Computed values

At the r2SCAN level, Ga$_3$YZr (Cmcm) shows an average volume per atom of 20 Å^3/atom.
According to r2SCAN, Ca4PtCu3 (Pmm2) has an enthalpy of formation of -0.4 eV/atom.
According to revTPSS, MnP-type GePd has an average volume per atom of 16 Å^3/atom. When it is measured, the volume is 15.75 Å³/atom (diffraction).
At the r2SCAN+rVV10 level, Tl3GeTe3 (P-1) shows a total magnetic moment per atom of 0.0 Bohr magnetons per atom.